DFT results

formula, space group, functional, calculated band gap Eg [eV], experimental value
Te17Se12, "P1, No. 1", HSE06, 0.99, -
SrRu2As2, "I4/mmm, No. 139", HSE06, 0.00, "band gap 0 eV (a metal, no gap)"